First-principles data

SCAN predicts that YLiS2 (R-3m) has an atomic volume of 20.2 Å3/atom.
SG4 predicts that TlAl3P4 (P3m1) (remark: without LO-TO splitting) has an ω_max(Γ) of 449 cm^-1.
GGA-PBEsol gives NaPS3 (Immm) a lowest zone-center optical phonon frequency (negative if imaginary) of -75.01 cm^-1, an average electronic part of the relative permittivity of 4.827 and an isotropically averaged refractive index n(λ → ∞) of 2.197.
HISS predicts that delafossite copper gallium oxide (R-3m) (+1.6% uniaxial strain along [0001], other dimensions held) has a calculated smallest valence-to-conduction band gap at the same k-point of 4.673 eV. In experiments on CuGaO2 (Pna21), the optical gap is 1.47 eV (at an unstated temperature, by diffuse reflectance, on a powder).
r²SCAN predicts that W7Cr2V3 (Immm) (+1.2% biaxial strain in the (100) plane) has a longest Cr–neighbour distance in the first coordination sphere of 2.670 Å and an out-of-plane strain normal to (100) of -1.112 %.
r²SCAN predicts that SrCsSb (P4/nmm) (remark: without LO-TO splitting) has an ω_max(Γ) of 136 cm^-1.
PET-MAD-S 1.6 (machine-learned potential) predicts that Hf5BN4 (I4/m) (at 6 GPa) has an atomic volume of 11.8 Å3/atom.
GGA-PBEsol predicts that WYMgCaO6 (Cm) (remark: without LO-TO splitting) has an ω_max(Γ) of 761 cm^-1.
r²SCAN predicts that ZnMgGeO4 (Imma) has an average electronic part of the relative permittivity of 3.641 and an isotropically averaged refractive index n(λ → ∞) of 1.908.
r2SCAN+D4 predicts that Rb4OSe (P4/mmm) has a static k value of 11.1.
PET-MAD-S 1.6 (machine-learned potential) gives KNS3 (R3m) a c11 of 34.48 GPa, a c12 of 12.33 GPa, a c13 of -0.06 GPa, a c33 of 12.99 GPa and a c44 of -1.36 GPa.
r²SCAN predicts that ordered Cs0.5Na0.5ZnP (P-3m1) has an atomic volume of 23.9 Å3/atom.
PET-OMat-S (machine-learned potential) gives β-silicon nitride (+1% uniaxial strain along [0001]) an atomic volume of 10.7 Å3/atom. Experiment gives unstrained Si3N4 (P63/m) a volume of 10.40 Å³/atom (295 K, diffraction).
r²SCAN predicts that Sn2Pb3SeTe4 (R-3m) (+1.6% biaxial strain in the (11-20) plane) (remark: without LO-TO splitting) has an ω_max(Γ) of 133 cm^-1.
PET-OMat-S (machine-learned potential) gives Hf2ZrPt3Zn3 (Amm2) a Voigt–Reuss–Hill shear modulus of 54.43 GPa, a polycrystalline Young's modulus (Hill) of 145.5 GPa, a maximum phonon frequency at Γ (simulation cell) of 207.1 cm^-1, a mixing enthalpy with respect to P-62m ZrPtZn and P-62m HfPtZn of -0.565 meV/atom, a ν_VRH of 0.337 and a polycrystalline longitudinal sound velocity of 4.122 km s⁻¹.
PET-OMAD-S (machine-learned potential) gives Cu2ZnBr4 (P-42m) a formation energy of -0.61 eV/atom.
GGA-PBEsol gives CoPdAgIn (Pmmm) (+1.5% shear strain between [001] and [010]) (remark: doubtful: it relaxed to a cell whose proportions differ from the given one's by over 8%; without LO-TO splitting) an ω_max(Γ) of 212 cm^-1.
DFT-LDA gives Ga3B2P5 (Imm2) a conduction-band effective mass of 0.34 m_0.
r²SCAN predicts that ErFe2Si2 (I4/mmm) (remark: doubtful: the cell isn't fully relaxed) has a net magnetic moment μ of 1.03 Bohr magnetons per atom.
HISS+SOC predicts that ordered In0.2Ga0.6Al0.2As (R3m) has a calculated electronic band gap of 1.10 eV.
GGA-PBEsol gives VB (vanadium monoboride) (Pnma) a near-Fermi-level density of states (DOS, window half-width ≈ 0.2 eV) of 0.265 states/eV per atom.
GGA-PBEsol predicts that ZrTaGa (P4/nmm) has a Drude plasma energy ħω_p averaged over directions of 4.569 eV, an ω_p (basal plane) of 5.060 eV, a c-axis unscreened plasma energy of 3.381 eV, a product of resistivity and electron mean free path, averaged over directions of 11.09 10⁻¹⁶ Ω m², a ρλ perpendicular to the c-axis of 9.231 10⁻¹⁶ Ω m² and a ρ × λ parallel to the c axis of 18.54 10⁻¹⁶ Ω m².
GGA-PBEsol gives SnCd2Ti (P4/mmm) a product of resistivity and electron mean free path, averaged over directions of 16.50 10⁻¹⁶ Ω m², a ρλ perpendicular to the c-axis of 15.63 10⁻¹⁶ Ω m², a ρ × λ parallel to the c axis of 18.55 10⁻¹⁶ Ω m², a ν_VRH of 0.302, a polycrystalline longitudinal sound velocity of 4.160 km s⁻¹ and a transverse elastic wave velocity in the polycrystal of 2.215 km s⁻¹.
r²SCAN gives ordered Sc0.4In0.4Al0.2N (C2/m) a harmonic mean of the directional hole effective masses of 0.723 m_0.